Simulation summary

orthorhombic ZnSnN2 (space group Pna2_1, No. 33), temperature: 600, carriers: holes, doping: 19 by r²SCAN's bands with HSE06's correction to the gap (with spin-orbit coupling) → calculated energy gap including spin-orbit interaction 1.36 eV
B1 Ba1 F2 Ga1 O3 (space group P-62c, No. 190) by DFT-r2SCAN → bulk modulus K 78 GPa
Pd7 Se2 (space group P2_1/c, No. 14) by DFT-r2SCAN → mean imaginary relative permittivity ε″ due to interband transitions in the 800–2500 nm range 40.2, average C_abs/V of a small sphere in water (λ = 700–1350 nm) 5.6 μm² per μm³, average C_abs/V of a small sphere in water (λ = 400–700 nm) 16.9 μm² per μm³
O1 Ti1 (space group Fm-3m, No. 225) by DFT-PBEsol → density 5.63 g/cm3, energy above the lowest-energy combination of other phases 265 meV/atom, electronic density of states at the Fermi level N(EF) 0.58 per eV per atom [measured: density 4.93 g/cm³ (cubic)]
Ga1 O6 Y3 (space group Cmc2_1, No. 36) by DFT-HSE06 (remark: without LO-TO splitting) → highest optical phonon frequency at Γ 684 1/cm
rhombohedral K2Sn2O3 (space group R-3m, No. 166) by r²SCAN+rVV10 → density 4.16 g/cm3, energy above the lowest-energy combination of other phases 8 meV/atom, cohesive energy of the solid 4.10 eV/atom [measured: density 3.98 g/cm³ (rhombohedral)]
Mg1 Mo2 O4 (space group Fd-3m, No. 227), temperature: 300 by Boltzmann equation in r²SCAN+U (remark: without scattering by spins) → isotropically averaged lattice contribution to the thermal conductivity at 300 K (DFT+U, r2SCAN functional) 17.64 W m⁻¹ K⁻¹, lowest directional κL at 300 K (r2SCAN+U, phonon BTE) 16.95 W m⁻¹ K⁻¹, ratio of maximum to minimum directional lattice thermal conductivity at 300 K from the Boltzmann transport equation with r2SCAN+U 1.12
Li1 S1 Sb1 (space group P4/nmm, No. 129) by HSE06+D3 → enthalpy of formation -0.81 eV/atom
Ga1 S3 Sc1 (space group Cmc2_1, No. 36) by r²SCAN's bands fitted to HSE06's (with spin-orbit coupling) → bandgap of the input band structure (HSE06 with SOC) 2.55 eV
Hf2Ti3C4 (space group C2/m) by DFT-r2SCAN → density 8.26 g/cm3, energy above the lowest-energy combination of other phases 51 meV/atom, cohesive energy of the solid 7.30 eV/atom, electronic density of states at the Fermi level N(EF) 0.25 per eV per atom
Hf2 Te3 (space group R-3, No. 148), (2-1-16) surface by DFT-r2SCAN → surface formation energy 0.56 J/m2
O3 W1 (space group P2_1/c, No. 14) by DFT-r2SCAN → enthalpy of formation -2.32 eV/atom [measured: O3 W1 (monoclinic, P21/c): formation enthalpy -842.7 kJ/mol, or -2.184 eV/atom (298 K)]
YAgS2 (space group R3m), (10-14) surface by r²SCAN+rVV10 (remark: may be polar) → surface formation energy 0.68 J/m2
Pb2SeS (space group R-3m) by phonons at Γ and the response to a field (r²SCAN+rVV10) → static dielectric constant εs (AMSET input) 206.3, effective energy of the polar optical phonons 23 meV
Ca1 O3 Sn1 (space group R-3, No. 148) by DFT-r2SCAN → V/N 13.4 A^3/atom [measured: volume 13.29 Å³/atom (diffraction)]
Ge1 Si7 Ti8 (space group P-1, No. 2) by DFT-r2SCAN → net magnetic moment μ 0.00 μ_B/atom
Cu5 Ge3 La2 (space group Ibam, No. 72) by DFT-r2SCAN → density 7.58 g/cm3, energy above the lowest-energy combination of other phases 51 meV/atom, cohesive energy of the solid 4.37 eV/atom, electronic density of states at the Fermi level N(EF) 0.48 per eV per atom
Mo3As2O12 (space group P21/c) by DFT-HSE06 → total (electronic + ionic) dielectric constant 7.3
Ga2 Ni1 Sc1 (space group Cmcm, No. 63), (170) surface, no spin by DFT-r2SCAN → surface formation energy 1.59 J/m2
Ba2 Bi1 Nb1 O6 (space group R-3, No. 148) by r²SCAN+rVV10 (remark: with spin-orbit coupling) → energy above the lowest-energy combination of other phases 32 meV/atom
C1 Ga1 Ti1 V1 (space group P6_3mc, No. 186) by DFT-r2SCAN → density 5.96 g/cm3, energy above the lowest-energy combination of other phases -1 meV/atom, cohesive energy of the solid 5.67 eV/atom, electronic density of states at the Fermi level N(EF) 0.37 per eV per atom
Ca4OF6 (space group P42/nmc) by DFT-r2SCAN → bulk modulus K 86 GPa
O8 Sb3 Sm8 (space group C2/m, No. 12), (100) surface by DFT-r2SCAN → surface formation energy 0.89 J/m2
Ag1 Cd1 Ga1 Te3 (space group Cm, No. 8), temperature: 300 by Boltzmann equation in PET-OMat, on a structure that the potential relaxed and DFT didn't → coherence (tunnelling) conductivity normalised to total κL at 300 K (BTE, MLIP force constants) 3.84 %, relative weight of the four-phonon channel in the scattering of phonons that carry heat, from MLIP-based Boltzmann transport at 300 K 24.0 %, cutoff MFP giving half of the total lattice thermal conductivity at 300 K by the BTE with a machine-learned force field 70.9 nm, MLIP lattice thermal conductivity in the a direction at 300 K from the phonon BTE 1.68 W m⁻¹ K⁻¹, lattice thermal conductivity along the b axis at 300 K from the Boltzmann transport equation with a machine-learning potential 1.77 W m⁻¹ K⁻¹, κL along c at 300 K (MLIP-BTE) 1.79 W m⁻¹ K⁻¹